ordered Sn0.125Ge0.625Si0.25 (P3m1, No. 156), uniaxial [0001] strain of -0.5% by PBEsol -> average volume per atom 23.3 Å³/atom
ordered SrHf0.5Ti0.5O3 (I4/m, No. 87), (110) in-plane biaxial strain of +1% by PBEsol+U -> average volume per atom 12.9 Å³/atom
YF3 (Pm-3m), started as R32 by PBEsol -> average volume per atom 20.3 Å³/atom [experiment: YF3 (Pnma): volume = 11.95 Å³/atom (diffraction)]
ordered In0.25Ga0.75Te (P3m1, No. 156), (0001) in-plane biaxial strain of -1.6% by PET-OMAD-S+D3(BJ) (machine-learned potential) -> average volume per atom 28.3 Å³/atom
La4LuSc3O12 (P-1) by PBEsol -> average volume per atom 13.4 Å³/atom
NaAgO (Pnma), at 8 GPa by r2SCAN -> average volume per atom 12.8 Å³/atom [experiment: NaAgO (I-4m2) at ambient pressure: volume = 17.37 Å³/atom (diffraction)]
Na3LiCl3I (R3m), +2% biaxial strain in the (0001) plane by LDA -> average volume per atom 22.3 Å³/atom
rutile-type RuO2, under 4.5 GPa by GFN1-xTB (tight binding) -> average volume per atom 10.3 Å³/atom [experiment: RuO2 (P42/mnm) at ambient pressure: volume = 10.45 Å³/atom (diffraction)]
Fe4CoPtNi4 (Pm) by EAM (force field) -> average volume per atom 11.4 Å³/atom
HfW2CN2 (P3m1, No. 156), under 3 GPa by PET-OMat-S (machine-learned potential) -> average volume per atom 10.8 Å³/atom
Mn3BN3 (P4/mmm) by PBEsol -> average volume per atom 8.4 Å³/atom
NbMoN2 (P3m1, No. 156) by PET-OMat-S (machine-learned potential) -> average volume per atom 10.6 Å³/atom